Computed values

Formula & Space group & Method & Enthalpy of formation [eV per atom] & measured \\
\hline
chalcopyrite CuSe$_{2}$Tl & - & revPBE+D3 & -0.11 & formation enthalpy = -97.2 kJ/mol (298 K, EMF) \\
Au$_{3}$Hf & Pmmn & r²SCAN-L & -0.42 & - \\
double perovskite lanthanum magnesium titanate & - & HSEsol & -3.50 & - \\
alpha-SrSiO3 & C2/c & RPBE & -2.86 & formation enthalpy = -371.2 kcal/mol (single crystal, 298 K) \\
Eu$_{2}$Ge$_{2}$OS$_{6}$Zn & P$\bar{4}$2$_{1}$m & vdW-DF2 & -1.34 & - \\
Ba$_{4}$Cl$_{2}$Ge$_{3}$S$_{9}$ & P6$_{3}$ & r2SCAN & -1.59 & - \\
triuranium silicide (U$_{3}$Si) & I4/mcm & revTPSS & -0.28 & formation enthalpy = -22 kcal/mol (298 K) \\
calcite calcium carbonate & R$\bar{3}$c & HSE06 & -2.35 & formation enthalpy = -1206.9 kJ/mol (limestone (calcite), 298.15 K) \\
NbNi3 & Pmmn & PBE & -0.31 & formation enthalpy = -130 kJ/mol (give or take 0.049, by calorimetry) \\
ZnTe & F-43m & vdW-DF2 & -0.52 & formation enthalpy = -28.1 kcal/mol (298 K) \\
Bi2WO6 & Pca21 & PBE+D3 & -1.75 & formation enthalpy = -1441 kJ/mol (oxide-melt solution calorimetry) \\
BaO$_{8}$SeV$_{2}$ & Pnma & SCAN & -2.37 & - \\